crystal; space group; functional; remark; result; lab value
CdCsTe3Tm; Cmcm; rVV10; -; "unit-cell edge length a 4.519 Å; lattice constant b 16.717 Å; c-axis length 11.852 Å"; a = 4.457, b = 16.824, c = 11.696 Å (293 K, diffraction, on the paper's own axes)
tetragonal BiIO; P4/nmm; BEEF-vdW; -; "unit-cell edge length a 4.064 Å; c-axis length 9.933 Å"; a = 3.984, c = 9.128 Å (tetragonal)
GeLi2Zn; F-43m; BLYP; -; unit-cell edge length a 6.281 Å; a = 6.123 Å (cubic, single crystal, 298 K, single-crystal X-ray diffraction)
orthorhombic BaI2; -; HSE06+D3; -; "unit-cell edge length a 8.716 Å; lattice constant b 5.210 Å; c-axis length 10.551 Å"; a = 8.922, b = 5.304, c = 10.695 Å (quoted from Brackett et al., on the paper's own axes)
Yb2CdS4; Fd-3m; HSE06+D3; -; unit-cell edge length a 10.976 Å; a = 11.068 Å (spinel)
wurtzite CdS; P6_3mc; B3LYP; -; "unit-cell edge length a 4.227 Å; c-axis length 6.885 Å"; a = 4.13, c = 6.69 Å (wurtzite)
cubic AgCl6Cs2Sb; -; optB86b-vdW; -; unit-cell edge length a 10.647 Å; a = 10.664 Å (213 K, diffraction)
corundum-type O3Ti2; R-3c; DFT-LDA; -; "unit-cell edge length a 4.994 Å; c-axis length 13.755 Å"; a = 5.139, c = 13.659 Å (D5_1)
2MC-IO7Sb5; -; HSEsol; -; "unit-cell edge length a 6.763 Å; lattice constant b 12.719 Å; c-axis length 13.414 Å; β angle 121.61 degrees"; -
blythite (Mn5O12Si3); -; rev-vdW-DF2; -; unit-cell edge length a 11.825 Å; a = 11.85 Å (diffraction)
antifluorite Na2O; -; HSE06+D3; -; unit-cell edge length a 5.376 Å; a = 5.55 Å (fluorite, X-ray diffraction)
Cs2HgSe8Sn3; P2_12_12_1; HSEsol; -; "unit-cell edge length a 7.967 Å; lattice constant b 12.799 Å; c-axis length 18.494 Å"; a = 7.92, b = 12.666, c = 18.538 Å (293 K, diffraction, on the paper's own axes)
tetragonal Si3Ta5; -; vdW-DF3-opt2; -; "unit-cell edge length a 6.529 Å; c-axis length 11.869 Å"; a = 6.516, c = 11.873 Å (α, Cr5B3 type)
VCo3; P63/mmc; r2SCAN+D4; -; "unit-cell edge length a 4.964 Å; c-axis length 12.104 Å"; a = 5.032, c = 12.27 Å (diffraction)
AlNiY; P-62m; HSEsol; -; "unit-cell edge length a 6.920 Å; c-axis length 3.829 Å"; a = 7.04, c = 3.84 Å (ZrNiAl type)
AuCdCsS2; Cmme; r²SCAN; -; "unit-cell edge length a 6.668 Å; lattice constant b 14.107 Å; c-axis length 6.125 Å"; a = 6.583, b = 14.055, c = 6.037 Å (diffraction, on the paper's own axes)
demicheleite-(Cl) (BiClS); Pnma; HSEsol; -; "unit-cell edge length a 7.660 Å; lattice constant b 3.948 Å; c-axis length 10.253 Å"; a = 7.7, b = 4, c = 9.87 Å (diffraction, on the paper's own axes)
B20 MnSi; P2_13; optB88-vdW; -; unit-cell edge length a 4.528 Å; a = 4.561 Å (B20, 298 K)
B1 CdO; -; BEEF-vdW; -; unit-cell edge length a 4.794 Å; a = 4.694 Å (NaCl structure, 298 K)
AlFe3; Fm-3m; vdW-DF2; -; unit-cell edge length a 5.840 Å; a = 5.78 Å (DO3, given for 25-35 at.% Al)
Na2ZnGe2S6; Cc; revPBE; it relaxed far from the starting structure; "unit-cell edge length a 7.682 Å; lattice constant b 12.709 Å; c-axis length 12.054 Å; β angle 104.22 degrees"; -
GaNTi2; P6_3/mmc; rVV10; -; "unit-cell edge length a 3.028 Å; c-axis length 13.376 Å"; a = 3.003 Å (hexagonal)
B1 BrNa; -; MS2; -; unit-cell edge length a 5.919 Å; a = 5.96 Å (rock-salt (B1), 298 K)
AlB2-type B2U; -; optB86b-vdW; -; "unit-cell edge length a 3.079 Å; c-axis length 4.020 Å"; a = 3.129, c = 3.989 Å (C32, B-rich)
zinc-blende GaSb; F-43m; MS2; -; unit-cell edge length a 6.130 Å; a = 6.095 Å (zincblende)
MAX-phase AlNTi2; -; vdW-DF3-opt2; -; "unit-cell edge length a 2.977 Å; c-axis length 13.562 Å"; a = 2.99, c = 13.61 Å
Br2LaS2Sb; P2_1/c; vdW-DF3-opt2; -; "unit-cell edge length a 8.769 Å; lattice constant b 9.181 Å; c-axis length 17.044 Å; β angle 104.52 degrees"; -
orthorhombic InLaO3; -; DFT-LDA; -; "unit-cell edge length a 5.895 Å; lattice constant b 8.124 Å; c-axis length 5.651 Å"; a = 5.92, b = 8.2, c = 5.71 Å (polycrystal, 95% dense, powder X-ray diffraction, on the paper's own axes)
InVO4; Cmcm; revPBE+D3; -; "unit-cell edge length a 5.804 Å; lattice constant b 8.505 Å; c-axis length 6.664 Å"; a = 5.758, b = 8.53, c = 6.587 Å (powder X-ray diffraction, on the paper's own axes)
Sr2CaWO6; P21/c; HSEsol; -; "unit-cell edge length a 5.701 Å; lattice constant b 5.829 Å; c-axis length 9.927 Å; β angle 125.20 degrees"; a = 5.77, b = 5.854 Å (powder X-ray diffraction, on the paper's own axes)
Na2O2; P-62m; HSE; -; "unit-cell edge length a 6.186 Å; c-axis length 4.452 Å"; a = 6.22, c = 4.47 Å (hexagonal)
B3 BeS; -; vdW-DF-cx; -; unit-cell edge length a 4.864 Å; a = 4.85 Å (zincblende, 298 K)